Calculated properties

When Ge3Si3TaW2 (Cm, monoclinic) is calculated with r2SCAN+SOC (remark: doubtful: it includes the strain energy of another functional's geometry), the heat of formation is -0.11 eV per atom.
When InGaSe2 (indium gallium selenide) (P6_3mc, hexagonal) is calculated with HSE06@PBE, the calculated band-gap energy is 1.09 eV.
When strontium gallium tantalate (I4/m, tetragonal) (under biaxial strain of +1% in the (001) plane) is calculated with mBJ (remark: doubtful), the hole effective mass m_h* harmonically averaged over directions is 1.691 m₀.
When NiZnSn8 intermetallic (C222, orthorhombic) (under biaxial strain of -0.75% in the (100) plane) is calculated with r2SCAN, the calculated band-gap energy is 0.00 eV.
We ran WC on HfZn intermetallic (Pm-3m, cubic) and found that its volume is 17.3 Å3/atom.
We ran PBEsol+D3(BJ) on Li3Ag2F5 (lithium silver fluoride) (Immm, orthorhombic) (under biaxial strain of +0.8% in the (001) plane) and found that its hole effective mass m_h* harmonically averaged over directions is 2.391 m₀.
When GeSi2 (P-3m1, trigonal) (under biaxial strain of +2.4% in the (0001) plane) is calculated with GFN1-xTB (tight binding), the volume is 23.5 Å3/atom.
When BaHgF4 (barium mercury fluoride) (R-3m, rhombohedral) (at p = 4 GPa) is calculated with PET-OMat-S (machine-learned potential), the volume is 16.9 Å3/atom.
We ran vdW-DF2 on β-AlGaO3 (under biaxial strain of -3% in the (001) plane) and found that its calculated smallest valence-to-conduction band gap at the same k-point is 4.156 eV. When AlGaO3 (alloy, R-3c) is measured, the band gap is 6.45 eV (film, XPS energy-loss onset).
When BiNb2AsS4 (P-3m1) is calculated with PET-OMat-S (machine-learned potential), the lowest optical phonon frequency at Γ (imaginary shown as negative) is 26.40 cm-1.
When tantalum (Im-3m, cubic) is calculated with EAM (force field), the incompressibility is 192 GPa. In experiments on it, the bulk modulus is 194 GPa (bcc, isothermal, Birch-Murnaghan fit, static compression).
We ran HSE06@PBE on KYS2 (potassium yttrium sulfide) (R-3m, rhombohedral) and found that its calculated smallest valence-to-conduction band gap at the same k-point is 4.197 eV.